First-principles data

K3Na(SeS)(CO3) (space group No. 1) was studied in HSE06, where its calculated band-gap energy equals 2.92 eV.
MgGa2Te4 (space group No. 82) was studied in r²SCANh, where its calculated band-gap energy equals 2.35 eV.
PtSn3O5 (space group C2/c) was studied in r²SCAN+rVV10, where its calculated band-gap energy equals 0.00 eV.
GeSb2Se6 (space group No. 14) (spin-restricted) was studied in r²SCAN+rVV10, where its calculated band-gap energy equals 1.11 eV.
Ca3LaGaSb4 (space group No. 2) was studied in r2SCAN (remark: without spin-orbit coupling), where its calculated band-gap energy equals 0.20 eV.
LiNiO2 (space group No. 15) was studied in r²SCAN+U, where its calculated band-gap energy equals 0.47 eV. Experiment gives LiNiO2 (R-3m) a band gap of 0.4 eV (powder).
Within GW (G0W0@r²SCAN), PdSiS3 (space group No. 12) (start: r²SCAN) is found to have a calculated band-gap energy of 2.29 eV.
Within r2SCAN, Fe3Rh4Sn (space group No. 229) is found to have a calculated band-gap energy of 0.00 eV.